* brownmillerite dicalcium ferrite: r²SCAN0 unit cell dimension a 5.409 Å, b-axis length 14.629 Å, c-axis lattice parameter 5.571 Å; vs expt.: a = 5.426, c = 5.597 Å (powder, 295 K, X-ray Rietveld refinement, on the paper's own axes)
* SrHI3O9 (P2_1/c, No. 14): optB88-vdW unit cell dimension a 7.078 Å, b-axis length 15.975 Å, c-axis lattice parameter 7.350 Å, lattice angle β 93.29 deg
* GdRh2Si2 (I4/mmm): HSEsol unit cell dimension a 4.008 Å, c-axis lattice parameter 9.937 Å; vs expt.: a = 4.042, c = 9.986 Å (ThCr2Si2-type tetragonal, powder X-ray diffraction)
* tetragonal Pb2CsBr5: BEEF-vdW unit cell dimension a 8.733 Å, c-axis lattice parameter 15.936 Å; vs expt.: a = 8.493, c = 15.179 Å (layered tetragonal, single crystal, 300 K, single-crystal XRD)
* HgSb4S8 (C2/c, No. 15): HSE06 unit cell dimension a 22.283 Å, b-axis length 4.158 Å, c-axis lattice parameter 30.382 Å, lattice angle β 103.35 deg
* vacancy-ordered double perovskite rubidium hexabromotellurate(IV) (Fm-3m, No. 225): optB88-vdW unit cell dimension a 10.758 Å; vs expt.: a = 10.774 Å (synchrotron powder X-ray diffraction)
* InHg7S6Cl5 (P-1, No. 2): SCAN unit cell dimension a 7.489 Å, b-axis length 10.658 Å, c-axis lattice parameter 13.859 Å, unit-cell parameter α 109.84 deg, lattice angle β 106.05 deg, interaxial angle gamma 92.74 deg
* caesium silver bismuth chloride double perovskite: revPBE unit cell dimension a 11.199 Å; vs expt.: a = 10.751 Å (single crystal, 293 K, single-crystal X-ray diffraction)
* calcium platinum oxide CaPtO3 (Cmcm, No. 63): revPBE unit cell dimension a 3.201 Å, b-axis length 10.082 Å, c-axis lattice parameter 7.472 Å; vs expt.: a = 3.126, b = 9.92, c = 7.351 Å (on the paper's own axes)
* cubic calcium titanium oxide (Pm-3m, No. 221): HSEsol unit cell dimension a 3.815 Å; vs expt.: a = 3.81 Å (perovskite (E2_1), indexed as cubic perovskite type)
* LaRh (Cmcm): r²SCAN+rVV10 unit cell dimension a 3.953 Å, b-axis length 11.390 Å, c-axis lattice parameter 4.121 Å
* spinel ZnFe2O4 (Fd-3m): LAK unit cell dimension a 8.512 Å; vs expt.: a = 8.434 Å (spinel)
* AlB2-type CrB2 (P6/mmm): LAK unit cell dimension a 2.991 Å, c-axis lattice parameter 3.112 Å; vs expt.: a = 2.973 Å (hexagonal)
* B1 lutetium mononitride: BEEF-vdW unit cell dimension a 4.783 Å; vs expt.: a = 4.765 Å (295 K, powder X-ray diffraction)
* intermetallic Zr5Pb3 (P6_3/mcm, No. 193): HSE06 unit cell dimension a 8.590 Å, c-axis lattice parameter 5.843 Å; vs expt.: a = 8.53 Å (Mn5Si3 type)
* osmium sesquisilicide (Pbcn, No. 60): MS2 unit cell dimension a 11.122 Å, b-axis length 8.965 Å, c-axis lattice parameter 5.571 Å; vs expt.: a = 11.094, b = 8.927, c = 5.551 Å (diffraction, on the paper's own axes)